First-principles data

[DFT-r2SCAN] wurtzite gallium phosphide [#186], pressurized to 2 GPa: relative change in volume ΔV/V0 = -2.158 %
[B3LYP] Cd1 Hg1 Se4 Zn2 [#156], with the lattice vectors of CdHgZn2S4: theoretical direct band gap = 1.694 eV
[AM05] WPt2 [Immm]: average volume per atom = 14.9 Å3/atom
[DFT (LDA)] Au1 Cu1 Rh1 Sc1 [#47], with the lattice vectors of ScRhPtAu: theoretical bandgap = 0.00 eV
[DFT-HSE06] Ir1 Mg1 Zn1 [#38] (remark: doubtful: it includes the strain energy of another functional's geometry): formation energy per atom = -0.38 eV atom⁻¹
[DFT-PBEsol] Ag1 K2 Li1 Se1 Te1 [#24]: formation energy per atom = -0.89 eV atom⁻¹
[DFT (LDA)] Si3GeSn2 [I-4m2], +2% biaxial strain in the (001) plane: E_strain = 6.997 meV/atom, mean biaxial stress (tension positive) = 2.149 GPa
[vdW-DF-cx] Au1 Cu1 La1 Mg1 [#160]: density of states within about 0.2 eV of the Fermi energy = 0.665 states/eV per atom, average vF = 4.925 10⁵ m/s
[rVV10] ordered Sn0.5Ge0.5As [#8]: bulk modulus K = 35 GPa
[r2SCAN+D3(BJ)-ATM] Ba1 O18 Si8 Sr1 [#149]: CBM effective mass = 0.56 mₑ
[PET-MAD-S 1.6 (machine-learned potential)] Ge3 Ru1 Y1 [#107] (remark: without LO-TO splitting): ω_max(Γ) = 298 cm^-1
[PET-OMat-S (machine-learned potential)] WC-type NbN [P-6m2], -2% uniaxial strain along [11-20]: E_strain = 7.198 meV/atom, uniaxial stress (tension positive) = -10.57 GPa
[AM05] Al2 Fe3 Pb1 [#187]: density of states within about 0.2 eV of the Fermi energy = 0.443 states/eV per atom, spin polarization near EF = -30.42 %, highest spin moment of any atom = 1.960 μB
[SevenNet-0 (machine-learned potential)] Ag1 Pd1 Pt1 Sb1 [#216]: formation energy per atom = -0.25 eV atom⁻¹
[rev-vdW-DF2] Ta2ZnAl [Amm2], +3% biaxial strain in the (001) plane: theoretical bandgap = 0.00 eV
[HISS+SOC] Sr2Zn3CdO6 [C2]: Debye characteristic temperature from elastic data = 402.6 K
[r2SCAN+SOC] Al3 Si3 Y2 [#47], with the lattice vectors of Y2Ga3Al3: density of states within about 0.2 eV of the Fermi energy = 0.429 states/eV per atom
[rev-vdW-DF2] CaAgCuSi2 [F222]: density of states within about 0.4 eV of the Fermi energy = 0.313 states/eV per atom
[AM05] ordered InAs0.5P0.5 [#8]: average volume per atom = 27.4 Å3/atom
[PET-MAD-S 1.6 (machine-learned potential)] Al1 C1 Ta1 Zr1 [#164] (remark: without LO-TO splitting): ω_max(Γ) = 608 cm^-1
[DFT-HSE06] As1 Cd2 I1 [#122], with the lattice vectors of Cd2AsBr: theoretical direct band gap = 1.579 eV
[MACE-MPA-0 (machine-learned potential)] Co4 Hf1 Si4 Zr1 [#65] (remark: without LO-TO splitting): ω_max(Γ) = 475 cm^-1
[DFT-PBEsol] Al1 Lu1 Mg1 O4 [#74], +1% strain applied along the [010] axis: lowest zone-center optical phonon frequency (negative if imaginary) = 70.75 cm^-1, average electronic part of the relative permittivity = 3.635, polarization-averaged long-wavelength refractive index = 1.906
[DFT-PBEsol] CaRu2As2 [I4/mmm]: average volume per atom = 17.7 Å3/atom
[DFT-r2SCAN] Cd1 Ga1 Sb1 Se1 [#160]: hole conductivity effective mass (directional harmonic mean) = 0.097 mₑ
[r2SCAN+D3(BJ)] Ag1 C4 N4 Ni1 [#63]: formation energy per atom = 0.49 eV atom⁻¹
[rVV10] vulcanite CuTe [Pmmn], +3% biaxial strain in the (001) plane: density of states within about 0.2 eV of the Fermi energy = 0.481 states/eV per atom, average vF = 5.585 10⁵ m/s, mean biaxial stress (tension positive) = 1.643 GPa
[DFT-HSE06] AgAuAl2Se4 [I-4], on the lattice of AgAuGa2Se4: theoretical direct band gap = 1.639 eV
[CHGNet 0.3.0+D3(BJ) (machine-learned potential)] hexagonal zinc sulfide, under biaxial strain of +2% in the (10-10) plane: average volume per atom = 19.9 Å3/atom [experiment: unstrained ZnS (P63mc): volume 19.81 Å³/atom (diffraction)]
[PET-MAD-S 1.6 (machine-learned potential)] Cd1 La3 O1 [#221]: average volume per atom = 25.6 Å3/atom
[DFT-PBEsol] Au2 S1 Sn1 Te3 Zn1 [#8]: density of states within about 0.2 eV of the Fermi energy = 0.216 states/eV per atom
[GFN1-xTB (tight binding)] zinc-blende BP [F-43m], +2% uniaxial strain along [110]: theoretical direct band gap = 2.855 eV [experiment: BP (F-43m): smallest direct gap 4.25 eV (film, photo- and electroreflectance)]